First-principles data

4H-silicon was studied in r2SCAN, where its average volume per atom equals 20.1 A^3/atom. Experiment gives Si (Fd-3m) a volume of 20.02 Å³/atom (diffraction).

Mg10TlIn (C2) was studied in r2SCAN, where its minimum first-shell distance around In equals 3.131 Å and its longest In–X distance (X = first-shell neighbor) equals 3.180 Å.

Within r2SCAN+SOC, GaBP2 (P-6m2) (remark: doubtful: it includes the strain energy of another functional's geometry) is found to have a ΔHf of 0.38 eV atom⁻¹.

Within BLYP, CaMnO2 (C2/m) is found to have a largest atomic spin magnetic moment of 4.509 μB.

Within PBEsol, AlIn2Cu3O6 (C2/m) ((010) biaxial strain, ε = +3%) (remark: doubtful) is found to have a directionally averaged hole effective mass (harmonic mean) of 1.305 m_e and a ΔE vs. the undeformed cell of 21.40 meV per atom.

Within LDA, AlInGa6As8 (I-42m) (+0.5% uniaxial strain along [100]) is found to have a lattice parameter c of 22.65 Å, a D_calc of 5.279 g/cm^3, an average nearest-neighbor distance ⟨dNN⟩ of 2.446 Å, a minimum first-shell distance around Al of 2.436 Å, a longest Al–X distance (X = first-shell neighbor) of 2.436 Å and an average transverse strain of -0.158 %.

Within PBE, Sn4CuCo6 (R-3m) is found to have a ΔHf of 0.14 eV atom⁻¹.

Mo4S7Se (P3m1) (at a pressure of 3 GPa) was studied in PBE+D3(BJ), where its average volume per atom equals 16.7 A^3/atom.

Within PW91, BaZnOSe (Pm) (+3% biaxial strain in the (001) plane, other dimensions held) is found to have an average electron effective mass of 0.36 m_e.

Within PBEsol, Sn2PtFe9 (Cmmm) is found to have a DOS near EF (about ±0.4 eV) of 0.901 states/eV per atom, a spin polarisation in the vicinity of the Fermi level of -34.02 % and a largest atomic spin magnetic moment of 2.347 μB.

Within PBEsol, SnAl2BaO6 (R32) is found to have a directionally averaged hole effective mass (harmonic mean) of 1.066 m_e.

CdI2-type hafnium disulfide (+2% strain along the [1-100] axis, no transverse cell relaxation) was studied in HSE06@PBE, where its calculated minimum direct energy gap equals 2.802 eV.

SiI4 (P-43m) was studied in rev-vdW-DF2, where its average volume per atom equals 43.3 A^3/atom. Measurements on SiI4 (Pa-3) find a volume of 42.98 Å³/atom (diffraction).

Within rev-vdW-DF2, NbTi9 (P-6m2) is found to have a DOS near EF (about ±0.2 eV) of 1.276 states/eV per atom.

Within LDA, a sheet of germanium monosulfide is found to have a directionally averaged hole effective mass (harmonic mean) of 0.373 m_e.

matlockite-type BaFCl (at the lattice parameters of BaFBr) was studied in CHGNet 0.3.0 (machine-learned potential), where its lowest optical phonon frequency at Γ (imaginary shown as negative) equals 65.73 cm⁻¹.

Within LDA, PbCdSe2 (R-3m) (remark: doubtful: the gap is so narrow that the bands may be crossed or inverted) is found to have a calculated bandgap energy of 0.13 eV.

zinc-blende silicon carbide ((110) biaxial strain, ε = +0.75%) was studied in GFN1-xTB (tight binding), where its average volume per atom equals 11.4 A^3/atom. In the lab, unstrained SiC (F-43m) shows a volume of 10.35 Å³/atom (diffraction).

Ga2NSb (P3m1) was studied in RPBE, where its DOS near EF (about ±0.2 eV) equals 0.345 states/eV per atom.

NiCoFe (Imm2) (+1% axial strain in the [100] direction) was studied in MEAM (force field), where its ΔE vs. the undeformed cell equals 0.658 meV per atom and its axial stress under uniaxial loading (tensile positive) equals 1.814 GPa.

Hg3CdS3Te (Pmm2) was studied in PBEsol, where its DOS near EF (about ±0.2 eV) equals 0.403 states/eV per atom.

Within r2SCAN, 8H-zinc sulfide (P63mc) is found to have a calculated minimum direct energy gap of 2.737 eV. In experiments on it, the band gap is 3.83 eV (8H).

Within PBE, bismuth antimonide (R3m) is found to have a ΔHf of -0.01 eV atom⁻¹.

AlGaAs2 (P3m1) was studied in revPBE, where its ΘD (elastic) equals 343.3 K.